With r2SCAN+U, we obtain for Ca2NbMoO6 in P21/c a calculated bandgap energy of 1.95 eV.
With HSE06 hybrid DFT, we obtain for MgAs2Te2Se2 in R-3m a calculated bandgap energy of 1.05 eV.
Calculations on MgZn2O3 in Imm2 with r2SCAN meta-GGA yield a calculated bandgap energy of 1.96 eV. Experimentally, MgZn2O3 (alloy, P63mc) has a band gap of 3.99 eV (film, optical transmission).
With HSE06 hybrid DFT, we obtain for Ga2Ge3Se in I-4m2 a calculated bandgap energy of 0.34 eV.
Calculations on Pb3SbF9 in P4/nmm with HSE06 hybrid DFT yield a calculated bandgap energy of 5.55 eV.
Calculations on Al4Zr3O12 in P4/nbm with HSE06 hybrid DFT yield a calculated bandgap energy of 5.17 eV.
Calculations on Cd2TaNbO6 in P3 with HSE06 hybrid DFT yield a calculated bandgap energy of 2.95 eV.
Calculations on In2Te3Se2 in Cm with G0W0 with spin-orbit coupling yield a calculated bandgap energy of 1.91 eV.
Calculations on TlGeTe2 in P2_1/c with G0W0 with spin-orbit coupling yield a calculated bandgap energy of 0.98 eV.
Calculations on WMn2P12 in C2/c with HSE06 hybrid DFT yield a calculated bandgap energy of 0.54 eV.
With optB86b-vdW, we obtain for Pt3Zn2Ga in Pmmm a calculated bandgap energy of 0.00 eV.
With r2SCAN+U, we obtain for Pt2TiO6 in Pnnm a calculated bandgap energy of 0.72 eV.